SnPtZr [F-43m] by HSE06 hybrid DFT -> theoretical lowest direct bandgap 2.193 eV
Fe4HfSc [F-43m], ε_biax = +3% in the (110) plane by DFT (PBEsol) -> density 8.886 g/cm^3, mean nearest-neighbour distance 2.547 angstrom, smallest first-neighbour distance of scandium 2.814 angstrom, distance from Sc to its farthest first-shell neighbor 3.038 angstrom, strain perpendicular to the (110) plane -2.349 %
Ag2LiScCl6 [Fm-3m], at 1.5 GPa by r2SCAN meta-GGA -> directionally averaged hole effective mass (harmonic mean) 1.298 m_e
Hg4SeTe3 [P3m1] by SevenNet-l3i5 (machine-learned potential) -> Voigt–Reuss–Hill shear modulus 11.05 GPa, VRH-averaged elastic modulus E 29.98 GPa, elastic constant C11 49.91 GPa, elastic constant C12 31.20 GPa, elastic constant C13 22.72 GPa, elastic constant C33 61.63 GPa
AlCoTi4N2 [P-6m2], pressurized to 1.5 GPa by r2SCAN meta-GGA -> density of states within about 0.2 eV of the Fermi energy 0.724 states/eV per atom
Fe4DyLu [F-43m], ε_biax = +2.4% in the (001) plane by SCAN -> theoretical bandgap 0.00 eV
SnZn2GeO6 [R3], ε_biax = -1.2% in the (0001) plane by DFT-LDA (remark: doubtful) -> ΔE vs. the undeformed cell 4.145 meV per atom
MnBaSO2 [P4/mmm] by DFT (PBE) (remark: doubtful: the average over energy may be far from the value at the Fermi level itself, and can even change the other way) -> density of states within about 0.4 eV of the Fermi energy 0.342 states/eV per atom
Pb4Pt [P4/nbm], pressurized to 1.5 GPa by DFT (PBEsol) -> volumetric strain -2.395 %
CeZrNi4 [F-43m], +2% uniaxial strain along [111] by DFT-LDA -> density of states within about 0.2 eV of the Fermi energy 1.496 states/eV per atom, ΔE vs. the undeformed cell 3.032 meV per atom, longitudinal stress in uniaxial tension (+) or compression (−) 3.600 GPa
PbBeSSe [P3m1] by PET-OMAD-S (machine-learned potential) (remark: without LO-TO splitting) -> ω_max(Γ) 456 1/cm
rock-salt silver(I) bromide, pressurized to 1 GPa by r2SCAN meta-GGA -> length of lattice vector a 5.743 angstrom, density 6.583 g/cm^3, mean nearest-neighbour distance 2.872 angstrom, smallest first-neighbour distance of silver 2.872 angstrom, distance from Ag to its farthest first-shell neighbor 2.872 angstrom, volumetric strain -2.059 % [experiment: AgBr (face centered cubic, Fm-3m) at ambient pressure: density = 6.47 g/cm³; AgBr (fcc, Fm-3m) at ambient pressure: a = 5.77 Å]
Hg5SeTe4 [R3m] by PET-OMAD-S (machine-learned potential) -> enthalpy of formation -0.14 eV per atom
ruthenium sesquioxide (Ru2O3) [R-3c] by SCAN -> theoretical bandgap 0.00 eV
w-boron nitride [P63mc], uniaxially strained by -1.6% along [11-20] by DFT (PBE) -> static k value 6.8 [experiment: unstrained BN (phase not stated): static permittivity = 7.1 (298 K, from infrared measurement)]
AlGa2InP4 [Cm], under biaxial strain of +2% in the (010) plane, other dimensions fixed by DFT (PBE) -> ΔE vs. the undeformed cell 9.229 meV per atom, mean biaxial stress (tension positive) 3.300 GPa
HfSnS2Se2, sheet, +1% uniaxial strain along a shortest lattice vector by DFT (PBE) (remark: doubtful) -> work function Φ 5.96 eV
Sc4SiOCl4, sheet by DFT (PBEsol) -> density of states within about 0.2 eV of the Fermi energy 0.304 states/eV per atom
LaAsSe3 [P21/m] by PET-MAD-S 1.6 (machine-learned potential) (remark: without LO-TO splitting) -> ω_max(Γ) 260 1/cm
NaCuTaNbO6 [R3] by SevenNet-l3i5 (machine-learned potential) -> enthalpy of formation -2.19 eV per atom
ZnK4P2 [R-3m], ε_biax = +4.5% in the (0001) plane by PET-OMat-S (machine-learned potential) -> cell volume per atom 37.6 A^3/atom [experiment: unstrained ZnK4P2 (R-3m): volume = 34.53 Å³/atom (diffraction)]
SnSeTe, sheet, +3.6% biaxial strain in its plane by r2SCAN meta-GGA (remark: doubtful) -> ionisation energy 5.76 eV
In3GaAl2Sb6 [Cm] by DFT-LDA -> enthalpy of formation -0.11 eV per atom
Tl3Zn3Nd2 [Pmmm], ε_biax = -1.6% in the (010) plane by DFT (PBE) -> cell volume per atom 24.6 A^3/atom